| Crystal | Space group | Case | lab value | Method | Remark | Result |
|---|---|---|---|---|---|---|
| δ-tungsten monocarbide | - | substitutional In on the W site, on 1 of 18 sublattice sites | - | OFR2 | - | electronic DOS in a window of about ±0.4 eV centered on the Fermi energy 0.231 states/eV per atom |
| CdZn₃S₂Te₂ | P3m1, No. 156 | substitutional Sb on the Te site (site 1 of 2), on 1 of 8 sublattice sites | - | DFT (PBEsol) | doubtful: the moment doesn't fit the electron count, so bands are partly filled on this k-mesh | calculated occupied-unoccupied gap 0.000 eV |
| Nb₅Ru₃ | P4/mmm, No. 123 | neutral antisite Nb on the Ru sublattice (site 1 of 2), 32-site supercell | - | hybrid DFT (HSE06) | - | electronic DOS in a window of about ±0.4 eV centered on the Fermi energy 0.726 states/eV per atom |
| NaBaHgBi | F4̄3m, No. 216 | - | - | PET-MAD-S 1.6+D3(BJ) (machine-learned potential) | - | polycrystalline longitudinal sound velocity 2.205 km/s; polycrystalline shear wave velocity 1.018 km/s; Debye temperature derived from elastic moduli 106.5 K |
| TiFeO₄ | I4̄m2, No. 119 | - | - | rVV10 | - | electronic DOS in a window of about ±0.4 eV centered on the Fermi energy 0.524 states/eV per atom; spin polarisation in the vicinity of the Fermi level -60.25 %; largest local magnetic moment (spin contribution) 2.329 Bohr magnetons |
| HgZn₅S₄Se₂ | P1, No. 1 | neutral vacancy on the S sublattice (site 4 of 4), 24-site supercell | - | rMGGAC | - | calculated widest DOS gap near the Fermi level E_F 1.848 eV; calculated occupied-unoccupied gap 1.848 eV |
| CoPtNiAl₃ | P4/mmm, No. 123 | substitutional Li on the Ni site, on 1 of 8 sublattice sites | - | DFT (r2SCAN) | - | a 2.846 angstrom; lattice constant c 18.59 angstrom; average nearest-neighbor distance at the 8-coordinate dopant site 2.535 angstrom; volumetric strain based on volume per atom 0.629 % |
| Nb₅Mo₄Al | P4/mmm, No. 123 | - | - | DFT (r2SCAN) | - | a 3.260 angstrom; lattice constant c 15.75 angstrom |
| VMoS₂TeSe | Pm, No. 6 | - | - | rev-vdW-DF2 | - | mean Te–neighbor distance (3 nearest neighbors) 2.715 angstrom; mean Se–neighbor distance (3 nearest neighbors) 2.523 angstrom |
| niobium disulphide (NbS₂) | - | substitutional Se on the S site in a sheet, on 1 of 24 sublattice sites | - | DFT (PBEsol) | doubtful: the cells may differ in a second way, such as a distortion that only some of them made, so their differences needn't come from the stated change | energy of substitution 0.37 eV |
| Hf₅Zn₂Al | Fmmm, No. 69 | - | - | hybrid DFT (HSE06) | - | V/N 19.4 Å^3/atom |
| La₃NiInS₇ | P6₃, No. 173 | substitutional Cl on the S site (site 1 of 3), on 1 of 14 sublattice sites | - | DFT-LDA | not the ground state | total spin moment m_s of the cell 3 Bohr magnetons; largest local magnetic moment (spin contribution) 1.006 Bohr magnetons |
| wurtzite-derived Mg₂PN₃ | - | - | band gap = 5.3 eV (powder, N K-edge X-ray emission and absorption spectroscopy) | DD-RSH-CAM | - | calculated widest DOS gap near the Fermi level E_F 6.107 eV; calculated occupied-unoccupied gap 6.107 eV |
| Ta₂MoN₃ | P6̄m2, No. 187 | - | - | r²SCAN+rVV10 | - | electronic DOS in a window of about ±0.2 eV centered on the Fermi energy 0.383 states/eV per atom |
| Zr₂Ni₄InGa (101̄0) surface | P3̄m1, No. 164 | 10.8-Å-thick slab | - | vdW-DF2 | - | electronic DOS in a window of about ±0.2 eV centered on the Fermi energy 0.745 states/eV per atom |
| cadmium hexafluorozirconate (CdZrF₆) | Fm3̄m, No. 225 | (001) surface, 8.4-Å-thick slab | - | r²SCAN+rVV10 | - | surface energy per unit area 0.35 J m-2 |
| Sr₅InGe₂ | Fmmm, No. 69 | - | - | DFT (PBEsol) | - | electronic DOS in a window of about ±0.4 eV centered on the Fermi energy 0.759 states/eV per atom |
| In₃AlN₂P₂ | Pmm2, No. 25 | neutral vacancy on the In sublattice (site 2 of 2), 32-site supercell, all Δμ = 0 relative to the elemental phases | - | DFT (PBEsol) | - | formation energy E_f 3.87 eV |
| IrRh₂CoAl₄ (112̄0) surface | R3̄m, No. 166 | 4.2-Å-thick slab | - | hybrid DFT (HSE06) | - | net magnetization 0.20 μB per atom |
| Y₂RhSi₂ (100) surface | P4/mbm, No. 127 | 6.5-Å-thick slab | - | N12 | doubtful: it includes the strain energy of another functional's geometry | surface energy per unit area 1.96 J m-2 |
| Zr₄Al (110) surface | I4/m, No. 87 | 14.9-Å-thick slab | - | DFT-LDA | - | vacuum work function 2.88 eV |
| Zr₂NiZn₃ | P6₃/mmc, No. 194 | substitutional Ta on the Zr site, on 1 of 12 sublattice sites | - | DFT (r2SCAN) | - | a 5.105 angstrom; lattice constant c 8.245 angstrom; average nearest-neighbor distance at the 16-coordinate dopant site 2.989 angstrom; volumetric strain based on volume per atom -0.909 % |
| Ti₄SiN₂ | Cmcm, No. 63 | - | - | HSEsol | - | electronic DOS in a window of about ±0.4 eV centered on the Fermi energy 0.372 states/eV per atom |
| Ti₃Ir₂Zn₃ | P6̄2m, No. 189 | neutral Zn interstitial, 24-site supercell, all Δμ = 0 relative to the elemental phases | - | DFT (PBEsol) | - | formation energy E_f -0.31 eV |
| CoAgAl | I4mm, No. 107 | - | - | DFT (r2SCAN) | - | V/N 13.6 Å^3/atom |
| Ti₆Co₇Al₁₆ | Fm3̄m, No. 225 | substitutional Mn on the Co site (site 1 of 2), on 1 of 7 sublattice sites | - | rMS-RPBEl | doubtful: it includes the strain energy of another functional's geometry | energy of substitution 1.47 eV |
| Rh3PtTe8 | C2/m | neutral B interstitial, 36-atom cell | - | DFT (PBEsol) | - | electronic DOS in a window of about ±0.4 eV centered on the Fermi energy 0.377 states/eV per atom |
| BaAu₂Sn | R3̄m, No. 166 | substitutional Zn on the Au site, on 1 of 16 sublattice sites | - | DFT (r2SCAN) | - | energy of substitution 0.48 eV |
| Sc₂NiAl (110) surface | P4/mmm, No. 123 | 9.1-Å-thick slab | - | DFT-LDA | - | electronic DOS in a window of about ±0.2 eV centered on the Fermi energy 0.851 states/eV per atom |
| RuPt₄Pd₃ | I4/mmm, No. 139 | - | - | MACE-MPA-0 (machine-learned potential) | - | lowest q = 0 optical phonon frequency ν_opt (minus sign if imaginary) 80.99 cm^-1 |
| Nb2CSe2 | C2/m | - | - | rVV10 | - | electronic DOS in a window of about ±0.4 eV centered on the Fermi energy 0.273 states/eV per atom |
| Fe₈NiGa₃ | P1̄, No. 2 | dopant pair: middle | - | DFT (PBEsol) | - | electronic DOS in a window of about ±0.4 eV centered on the Fermi energy 0.809 states/eV per atom; spin polarisation in the vicinity of the Fermi level -19.95 %; total spin moment m_s of the cell 35.47 Bohr magnetons; largest local magnetic moment (spin contribution) 2.288 Bohr magnetons |